Computed values

compound  space group  case  functional  remark  energy of formation [eV/atom]  experiment
orthorhombic GeSi5  #44  -  LDA  doubtful: it includes the strain energy of another functional's geometry  0.01  -
trigonal CdMg4ZnSe6  #156  -  LDA  -  -1.02  -
trigonal ScCoTeSe  #156  -  PET-OMat-S (machine-learned potential)  -  -0.76  -
hexagonal GdCl3 (gadolinium chloride)  #176  -  PBEsol  -  -2.36  formation enthalpy -245.5 kcal/mol (298 K)
monoclinic ZnSnAsP  #9  -  WC  doubtful: it includes the strain energy of another functional's geometry  -0.12  -
rhombohedral In5As4Sb  #160  -  PW91  doubtful: it includes the strain energy of another functional's geometry  -0.20  -
rhombohedral Si4GeSn3  #160  -  MS2  doubtful: it includes the strain energy of another functional's geometry  0.19  -
monoclinic Ta2TiVC4  #12  -  PBEsol  -  -0.69  -
tetragonal Fe3CuCo4Mn4Ni4  #107  -  PBE  -  -0.01  -
rhombohedral GeSb2Te4 (GST124)  #166  -  PBE  -  -0.02  formation enthalpy -79.14 kJ/mol (layered tetradymite-like, 298 K, silver-saturated, extrapolated from 455-505 K, EMF of galvanic cells)
orthorhombic PdNiSi2  #31  -  RPBE  doubtful: it includes the strain energy of another functional's geometry  -0.41  -
tetragonal MoGeSi  #107  -  PBEsol  -  -0.40  -
tetragonal TiTaNbC3  #107  -  MACE-MPA-0 (machine-learned potential)  -  -0.73  -
zinc-blende indium phosphide  #216  -  PET-OMat-S (machine-learned potential)  -  -0.23  formation enthalpy -70.2 kJ/mol, or -0.3638 eV/atom (298 K, tin solution calorimetry)
orthorhombic IrNiGe2  #31  -  PBE  -  -0.33  -
Hf2Pt2Se3S5  -  2D form  PET-MAD-S 1.6+D3(BJ) (machine-learned potential)  -  -1.03  -